DFT results

Formula, Space group, Case, Theory, Remark, Result, expt.
MgLa2TiO6, R-3, -, HSE06, -, volume per atom 12.1 Å^3/atom, MgLa2TiO6 (P21/c): volume = 12.10 Å³/atom (diffraction)
InGa3P4, P-43m, on the lattice of InGa3As4, PBEsol, without LO-TO splitting, top zone-centre optical mode 313 1/cm, -